Calculated properties

HSE06 run on Fe1 Rb1 Se2 in C2/c, no. 15, +0.8% biaxial strain in the (010) plane finished: maximum phonon frequency at Γ (simulation cell) = 300.3 cm⁻¹, maximum local spin moment = 3.744 Bohr magnetons, strain energy = 0.483 meV atom⁻¹, average in-plane stress (σxx + σyy)/2 (tensile > 0) = 0.305 GPa; vs lab value: unstrained Fe1 Rb1 Se2 (C2/c): ordered moment 2.66 μB (for Fe, moment perpendicular to chain)
SevenNet-l3i5+D3(BJ) (machine-learned potential) run on Cd1 Ge1 O6 Te1 in P312, no. 149 (remark: without LO-TO splitting) finished: ω_max(Γ) = 677 cm⁻¹
CAM-B3LYP run on Cd1 Hg1 S7 Zn5 in R3m, no. 160 finished: average volume per atom = 21.6 Å^3/atom
HSE06 run on Al1 In1 Sc1 Y1 in F-43m, no. 216 finished: ΔHf = -0.47 eV atom⁻¹
SCAN+rVV10 run on Sc6O in P-31m, at 1 GPa finished: DOS within ~0.2 eV of EF = 1.410 states/eV per atom
MACE-MPA-0+D3(BJ) (machine-learned potential) run on Be2AgGaSe4 in I-42m finished: Voigt–Reuss–Hill shear modulus = 25.35 GPa, Young's modulus (Voigt–Reuss–Hill average) = 67.51 GPa, c11 = 83.38 GPa, c12 = 51.53 GPa, c13 = 58.29 GPa, c33 = 104.9 GPa
PBEsol run on P3 Rh4 Sr1 in P4/mmm, no. 123 (remark: without LO-TO splitting) finished: ω_max(Γ) = 404 cm⁻¹
r2SCAN run on O10 Sr4 Ti3 in I4/mmm, no. 139, -1% biaxial strain in the (001) plane finished: lowest q = 0 optical phonon frequency ν_opt (minus sign if imaginary) = 76.95 cm⁻¹, orientationally averaged electronic relative permittivity εr,∞ = 5.097, orientationally averaged refractive index in the long-wavelength limit = 2.258, birefringence Δn (ne − no) = -0.051; vs lab value: unstrained O10 Sr4 Ti3 (I4/mmm): electronic permittivity 4.7 (powder, infrared reflectivity fit)
PET-OMat-S (machine-learned potential) run on ordered V3Sn0.5Ge0.5 in Pm-3, no. 200 finished: average volume per atom = 14.4 Å^3/atom
CHGNet 0.3.0 (machine-learned potential) run on K2 O2 Pd1 in Immm, no. 71 finished: lowest q = 0 optical phonon frequency ν_opt (minus sign if imaginary) = -64.06 cm⁻¹
PET-OMAD-S (machine-learned potential) run on Mo2GaC MAX phase in P63/mmc, no. 194 finished: ΔHf = -0.19 eV atom⁻¹
GFN1-xTB (tight binding) run on hexagonal diamond Sn in P63/mmc, -0.5% biaxial strain in the (0001) plane finished: average volume per atom = 34.3 Å^3/atom; vs lab value: unstrained Sn (I41/amd): volume 27.06 Å³/atom (298 K, diffraction)
r2SCAN+D3(BJ) run on Mg1 Se6 Zn5 in P3m1, no. 156 finished: electron band mass = 0.14 mₑ
HSEsol run on Ge1 Ru2 Zr1 in P4/mmm, no. 123 finished: DOS within ~0.4 eV of EF = 0.124 states/eV per atom, maximum phonon frequency at Γ (simulation cell) = 295.0 cm⁻¹
HSE06 run on Pt1 Se1 Te1 in P3m1, no. 156 finished: DOS within ~0.2 eV of EF = 0.248 states/eV per atom, mean Fermi velocity ⟨vF⟩ = 4.950 10⁵ m/s
r2SCAN+SOC run on Ti5VAl2C4 in P3m1 finished: DOS within ~0.4 eV of EF = 0.344 states/eV per atom
TPSSh run on S1 Se4 Sn6 Te1 in P3m1, no. 156, on the lattice of Ge6SSe4Te (remark: doubtful: so small a gap may close between the k-points) finished: calculated energy gap = 0.06 eV
PBEsol run on As1 K2 Mg2 P1 in P4mm, no. 99, 1 + 1 superlattice finished: Voigt–Reuss–Hill shear modulus = 20.41 GPa, Young's modulus (Voigt–Reuss–Hill average) = 50.10 GPa, maximum phonon frequency at Γ (simulation cell) = 321.3 cm⁻¹, ν (Hill average) = 0.227, vL (polycrystal) = 4.781 km s⁻¹, polycrystalline transverse sound velocity = 2.840 km s⁻¹
MACE-MPA-0 (machine-learned potential) run on tin sesquisulfide (Sn2S3) in P-3m1, no. 164 (remark: doubtful: it includes the strain energy of another functional's geometry) finished: ΔHf = -0.33 eV atom⁻¹; vs lab value: Sn2S3 (Pnma): formation enthalpy -254.5 kJ/mol (powder, 298 K, Knudsen effusion mass loss)
HISS run on Lu1 Pb1 in Cmcm, no. 63, on the lattice of ScPb finished: lowest q = 0 optical phonon frequency ν_opt (minus sign if imaginary) = 39.99 cm⁻¹
r2SCAN+D3(BJ)-ATM run on Zn3SSeTe in Cm, +3.38% shear strain between [001] and [010] finished: lowest q = 0 optical phonon frequency ν_opt (minus sign if imaginary) = 62.59 cm⁻¹, orientationally averaged electronic relative permittivity εr,∞ = 6.639, orientationally averaged refractive index in the long-wavelength limit = 2.577
r2SCAN run on rocksalt tantalum monoxide finished: a-axis length = 4.473 Å, density ρ = 14.62 g/cm^3, average nearest-neighbor distance = 2.237 Å, average distance d_avg from O to the 6 nearest atoms = 2.237 Å; vs lab value: a = 4.422 Å (diffraction)
GFN1-xTB (tight binding) run on diamond-cubic Ge in Fd-3m finished: average volume per atom = 24.4 Å^3/atom; vs lab value: volume 22.64 Å³/atom (298 K, diffraction)
RPA@r2SCAN run on L12 TaCo3 finished: ΔHf = -0.13 eV atom⁻¹